Within HSE12s, the (100) surface plane of MnPPd [P4/nmm] (9.1 Å film) is found to have a calculated band gap of 0.0 eV. The (100) surface plane of Co3Ni8 [C2/m] (7.5 Å film) was studied in HSEsol, where its calculated band gap equals 0.0 eV. AlAu2CaGa [P4/nmm] was studied in r²SCAN+SOC, where its calculated band gap equals 0.0 eV. The (100) surface plane of GaMgPd2Sr [I-4m2] (6.3 Å film) was studied in r²SCAN+SOC, where its calculated band gap equals 0.0 eV. The (100) surface plane of GaInSSe [Pmn2_1] (11.7 Å film) was studied in DFT-r2SCAN, where its calculated band gap equals 1.7 eV. Within PBEsol+DMFT, beta1-Ni3Si is found to have a calculated band gap of 0.0 eV. In experiments on Ni3Si (Pm-3m), the band gap is 0 eV (metallic, no gap). Within DFT-HSE06, the (100) surface of CdZnSe2 [Pmn21] (4.1 Å film) is found to have a calculated band gap of 3.3 eV. In experiments on bulk CdZnSe2 (alloy, F-43m), the band gap is 2.1 eV (experimental value quoted from Adachi's 2009 compilation). InSbSeTe2 [R-3m] was studied in GW (G0W0 from r²SCAN), where its calculated band gap equals 0.6 eV. The (11-20) surface of CaLaAsSe [R3m] (10.7 Å film) was studied in HISS, where its calculated band gap equals 1.4 eV. Co2PdSi2 [P4/mbm] was studied in WC, where its calculated band gap equals 0.0 eV. Within DFT-HSE06, the (010) surface plane of OSr2Te [Cmcm] (14.6 Å film) is found to have a calculated band gap of 1.4 eV. GaPd2Y [Pnma] was studied in HISS, where its calculated band gap equals 0.0 eV. The (100) surface plane of Cu2S4SiSr [I-42m] (15.3 Å film) was studied in DFT-HSE06, where its calculated band gap equals 2.5 eV. In the lab, bulk Cu2S4SiSr (trigonal) shows a band gap of 3.04 eV. CoCuP [P4/nmm] was studied in DFT-HSE06, where its calculated band gap equals 0.0 eV. Within r²SCAN+rVV10, the (010) surface plane of TiZn6Zr5 [Cmmm] (6.9 Å film) is found to have a calculated band gap of 0.0 eV. Within rev-vdW-DF2, the (100) surface plane of Cu8In [I4/mmm] (7.8 Å film) is found to have a calculated band gap of 0.0 eV. Within SOGGA, CuS2Sb [C2/c] is found to have a calculated band gap of 0.0 eV. In the lab, CuS2Sb (Pnma) shows a band gap of 1.5 eV (approximate). Np2Rh9Ta [P-3m1] was studied in HISS (remark: doubtful: the cell isn't fully relaxed), where its calculated band gap equals 0.0 eV. Within sX-LDA, the (11-20) surface plane of Al2AsIn2P3 [P3m1] (6.1 Å film) is found to have a calculated band gap of 1.5 eV. Within DFT-HSE06, the (101) surface of Sc5RhGa4 [P4/mmm] (12.9 Å film) is found to have a calculated band gap of 0.0 eV. The (10-10) surface plane of AgLuSn [P6_3mc] (8.0 Å film) was studied in DFT-HSE06, where its calculated band gap equals 0.0 eV. The (10-11) surface plane of Cr2O6Y [P-31m] (12.7 Å film) was studied in HSE12s, where its calculated band gap equals 2.0 eV. Nb5Al [Cmmm] was studied in HSEsol, where its calculated band gap equals 0.0 eV. Within HSE12s, a (100) film of Ni2AuZn (about 8 Å thick (on the ordered crystal's own axes), with Pt for the outermost Au) is found to have a calculated band gap of 0.0 eV.